At the PET-OMat-S (machine-learned potential) level, orthorhombic AuCoSn8 [C222] shows a bulk modulus B of 51 GPa.

According to r2SCAN+rVV10, CdPt3 [Pm-3m] (on the lattice of MnPt3) has an elastic stiffness constant C44 of 123.3 GPa, a Voigt-Reuss-Hill Poisson ratio ν_VRH of 0.377, a polycrystalline longitudinal sound velocity of 4.760 km/s, an aggregate shear-wave velocity V_S of 2.117 km/s and a Debye temperature Θ_D from the average sound velocity of 289.3 K.

According to PBE, InBP2 [R3m] (+1.2% biaxial strain in the (0001) plane) has an a-axis length of 3.727 Å, a lattice parameter c of 18.83 Å, a calculated density of 4.125 g/cm^3, an average nearest-neighbor distance of 2.143 Å, a minimum first-shell coordination distance d_min of P of 1.940 Å and a largest P–ligand distance in the first coordination shell of 2.234 Å.

At the MACE-MPA-0 (machine-learned potential) level, monoclinic Zr3Ti3MoN7 [Cm] shows a ΔH_f of -1.5 eV/atom.

According to r²SCAN, hexagonal TaVCo6 [P-6m2] (P = 4 GPa) has a mean density of states in a window of roughly ±0.2 eV centred on E_F of 0.787 states/eV per atom.

At the PBE0@PBE level, trigonal ordered ZnS0.875Se0.125 [P3m1] (+2% uniaxial deformation along [0001]) shows a calculated band-gap energy of 3.5 eV.

According to PBE, cubic CuAlCr4S8 [F-43m] (P = 3 GPa) has a maximum spin magnetic moment on a single atom of 2.868 Bohr magnetons. In experiments on CuAlCr4S8 (F-43m) at ambient pressure, the ordered moment is 2.2 μB (for Cr, 2 K, powder neutron diffraction).

According to Stillinger-Weber (force field), Zn4SSeTe2 [P3m1] has a bulk modulus B of 86 GPa.

According to AM05, rhombohedral Zr2HfNb2N5 [R3m] (remark: doubtful: it includes the strain energy of another functional's geometry) has a ΔH_f of -1.6 eV/atom.

According to rev-vdW-DF2, orthorhombic TaW2MoSe8 [Pmm2] has a mean density of states in a window of roughly ±0.4 eV centred on E_F of 0.258 states/eV per atom.

At the PBE level, Sc2In3GaN6 [P4mm] shows a volume per atom of 12 Å^3/atom.

According to PET-OMat-S (machine-learned potential), CeCu3GaAl [P2/m] (+2.4% biaxial strain in the (010) plane, other dimensions held) has a strain-induced change in total energy of 11.26 meV atom⁻¹ and a mean in-plane stress (negative in compression) of 4.295 GPa.

At the PBE level, rhombohedral Sb [R-3m] (+1.2% biaxial strain in the (0001) plane) shows a strain component in the direction normal to (0001) of -1.260 %.

According to r²SCAN, Ge3Si3N8 [C2] (on the lattice of Zr3Si3N8) has a calculated direct band gap of 1.782 eV.

At the PBE level, orthorhombic SnBi [Cmce] (-1.5% uniaxial deformation along [010]) shows a mean density of states in a window of roughly ±0.2 eV centred on E_F of 0.547 states/eV per atom, a strain-induced change in total energy of 1.334 meV atom⁻¹ and a uniaxial stress σ (positive in tension) of -0.944 GPa.

At the SevenNet-l3i5 (machine-learned potential) level, trigonal CrWCN [P3m1] shows an elastic stiffness constant C44 of 66.87 GPa, a Voigt-Reuss-Hill Poisson ratio ν_VRH of 0.354, a polycrystalline longitudinal sound velocity of 6.943 km/s, an aggregate shear-wave velocity V_S of 3.301 km/s and a Debye temperature Θ_D from the average sound velocity of 521.7 K.